Simulation summary

AlGa3P4 (P-43m), +1.5% biaxial strain in the (001) plane
functional: HSE06@PBE
computed band gap: 2.03 eV

L10 MnPd (P4/mmm, no. 123)
functional: CHGNet 0.3.0 (machine-learned potential)
remark: not the ground state; doubtful: it relaxed to a cell whose proportions differ from the given one's by over 8%
volume: 15.2 Å³ per atom
experiment: volume = 14.84 Å³/atom (diffraction)